{"formula": "Si₄SeS₃", "sg": "No. 2", "xc": "r2SCAN+rVV10", "ΔEf [eV per atom]": -0.07}
{"formula": "Ga₃BN₄", "sg": "No. 8", "xc": "r2SCANh", "clamped-ion dielectric permittivity ε(∞)": 5.17, "frequency of the softest optical mode at the Brillouin-zone center [cm^-1]": -163, "ω_max(Γ) with LO–TO splitting [cm^-1]": 971}
{"formula": "MgSnO3", "sg": "R3c", "case": "temperature: 300, grain: 20", "xc": "r2SCAN meta-GGA", "largest principal value of the r2SCAN BTE lattice thermal conductivity tensor at 300 K [W/(m K)]": 20.51, "average LTC at 300 K excluding isotope scattering, from r2SCAN Boltzmann transport calculations [W/(m K)]": 18.37, "relative weight of four-phonon processes in the scattering of heat-conducting phonons at 300 K (r2SCAN Boltzmann transport) [%]": 2.7, "cutoff MFP giving half of the total lattice thermal conductivity at 300 K by the BTE with the r2SCAN meta-GGA [nm]": 91.0, "κL along a at 300 K (BTE, r2SCAN) [W/(m K)]": 16.57, "b-axis lattice thermal conductivity at 300 K from the Boltzmann transport equation with r2SCAN [W/(m K)]": 16.57, "measured": "MgSnO3 (phase not stated): thermal conductivity = 0.0808 W/(cm K) (321.7 K, bulk density 5.18 g/cm3, water absorption 0.26%)"}
{"formula": "Zn₃Tm", "sg": "No. 62", "xc": "r2SCAN meta-GGA", "ΔEf [eV per atom]": -0.41}
{"formula": "SrFe₂Se₄O₁₂", "sg": "No. 10", "xc": "r2SCAN+U", "density [g/cm³]": 4.26, "E_hull (compound itself excluded from the hull) [meV atom⁻¹]": 5}
{"formula": "ScY₃O₆", "sg": "No. 148", "xc": "r2SCAN+rVV10", "ΔEf [eV per atom]": -3.92}
{"formula": "SrIn2O4", "sg": "Pnma", "case": "(100) surface", "xc": "r2SCAN meta-GGA", "E_vac − E_VBM [eV]": 3.81}
{"formula": "HfZnN₂", "sg": "No. 156", "case": "(20-21) facet", "xc": "r2SCAN meta-GGA", "surface energy [J m-2]": 1.77}
{"formula": "AgRhBa₂", "sg": "No. 194", "xc": "vdW-DF3-opt2", "ΔEf [eV per atom]": -0.18}
{"formula": "Nb₇LaO₁₂", "sg": "No. 14", "case": "(011) facet", "xc": "r2SCAN+rVV10", "surface energy [J m-2]": 1.53}
{"formula": "Pt₅Ho₂Si₂", "sg": "No. 123", "xc": "r2SCAN meta-GGA", "width of the photon-energy interval showing hyperbolic behaviour [eV]": 0.00, "C* (CIE L*C*h)": 5.6, "lightness L*": 84, "CIELAB red–green component": -2, "CIE 1976 colour parameter b*": 5, "smallest principal value of ħω_p [eV]": 2.43}
{"formula": "CuBiTe₂", "sg": "No. 156", "case": "temperature: 300", "xc": "Boltzmann equation in r2SCAN+rVV10", "r2SCAN BTE lattice thermal conductivity at 300 K, averaged over x, y and z [W/(m K)]": 1.43, "minimum principal component of κph(300 K) from the BTE at the r²SCAN level [W/(m K)]": 1.12, "κL,max/κL,min at 300 K (r2SCAN, BTE)": 1.41, "mean fractional phonon linewidth at T = 300 K from r²SCAN Boltzmann transport calculations [%]": 4.26, "fractional contribution of intermode tunnelling to κph at T = 300 K from the phonon Boltzmann equation in r2SCAN [%]": 5.35}
{"formula": "Sr4ZrN4", "sg": "P-1", "case": "(101) surface", "xc": "r2SCAN meta-GGA", "surface energy [J m-2]": 0.88}
{"formula": "orthorhombic V₂O₅", "sg": "No. 59", "xc": "HSE06 hybrid DFT", "calculated VBM–CBM gap [eV]": 3.42, "measured": "optical gap = 2.47 eV (orthorhombic alpha-V2O5, powder, UV-Vis absorption)"}
{"formula": "Hf₅Te₄", "sg": "No. 87", "xc": "r2SCAN+rVV10", "bulk modulus K [GPa]": 88}
{"formula": "SnCdAg₂Te₄", "sg": "No. 82", "xc": "r2SCAN meta-GGA", "volume [Å³ per atom]": 34.0}
{"formula": "chalcopyrite AlLiTe₂", "xc": "HSE06+D3", "volume [Å³ per atom]": 28.0}
{"formula": "Ag4TeS5", "sg": "P-1", "xc": "r2SCAN+rVV10", "density [g/cm³]": 5.53, "E_hull (compound itself excluded from the hull) [meV atom⁻¹]": 60, "E_coh per atom [eV per atom]": 3.09}
{"formula": "Ta7Fe6", "sg": "R-3m", "case": "(11-20) surface", "xc": "r2SCAN meta-GGA", "E_vac − EF [eV]": 4.30}
{"formula": "AgPN₂", "sg": "No. 122", "xc": "PBEsol, with HSE06's band energies", "acoustic-phonon contribution to the hole resistivity, to the nearest 5% [%]": 5, "momentum scattering time of holes [fs]": 38, "c-axis hole mobility (tetragonal, trigonal or hexagonal crystal) [cm²/Vs]": 54, "μh (best axis, full matrix elements) [cm²/Vs]": 54, "thermopower magnitude at a hole density of 10¹⁸ cm⁻³ from the same model [μV/K]": 530, "hole density-of-states effective mass (HSE06 bands) [m0]": 2.14}
{"formula": "V₄O₇", "sg": "No. 2", "xc": "Boltzmann equation in the hybrid HSE06", "remark": "without scattering by spins", "ratio of maximum to minimum directional lattice thermal conductivity at 300 K from the Boltzmann transport equation with HSE06": 1.34, "lattice thermal conductivity along the least conductive direction at 300 K (BTE, HSE06) [W/(m K)]": 10.32, "mean phonon thermal conductivity at 300 K from Boltzmann transport with the HSE06 hybrid functional [W/(m K)]": 12.06, "κl,avg (HSE06, T = 300 K, grain size 20 nm) [W/(m K)]": 4.55}
{"formula": "Pb₂CaO₂Cl₂", "sg": "No. 12", "xc": "optB86b-vdW", "net spin moment [μB/atom]": 0.00}
{"formula": "VTl₃O₄", "sg": "No. 44", "xc": "r2SCAN meta-GGA", "net spin moment [μB/atom]": 0.00}
{"formula": "Li2GeS3", "sg": "Cc", "xc": "r2SCAN+rVV10", "density [g/cm³]": 2.53, "E_hull (compound itself excluded from the hull) [meV atom⁻¹]": -19, "E_coh per atom [eV per atom]": 3.78}
{"formula": "ZnSr₂Si₃", "sg": "No. 69", "xc": "r2SCAN meta-GGA", "G-modulus [GPa]": 48, "tensile modulus [GPa]": 114}
{"formula": "In₂AgAsS₂", "sg": "No. 8", "xc": "r2SCAN+rVV10", "volume [Å³ per atom]": 25.6}
{"formula": "AuCs₃O", "sg": "No. 194", "xc": "r2SCAN+rVV10", "net spin moment [μB/atom]": 0.00}
{"formula": "CaCu3Fe2Sb2O12", "sg": "Pn-3", "xc": "Boltzmann equation in r2SCAN+U", "proportion of κ_lat due to intermode phonon tunnelling at 300 K (Boltzmann transport, r²SCAN+U) [%]": 8.62, "average phonon linewidth-to-frequency ratio at 300 K from the Boltzmann transport equation with r2SCAN+U [%]": 1.66}
{"formula": "Ag2HgSiSe2S2", "sg": "C2", "xc": "r2SCAN+rVV10", "density [g/cm³]": 5.93, "E_hull (compound itself excluded from the hull) [meV atom⁻¹]": 43, "E_coh per atom [eV per atom]": 3.28}
{"formula": "LiAl(CN2)2", "sg": "Pbcn", "xc": "HSE06, without spin-orbit coupling", "calculated bandgap of the photodiode absorber [eV]": 4.83}
{"formula": "chalcopyrite GaAgTe₂", "case": "gap: HSE06, wavelength: 440, thickness: 500", "xc": "r2SCAN meta-GGA", "calculated Kane energy EP of the lowest direct interband transition [eV]": 3.29}
{"formula": "AlTm₂S", "sg": "No. 63", "xc": "HSE06 hybrid DFT", "volume [Å³ per atom]": 21.8}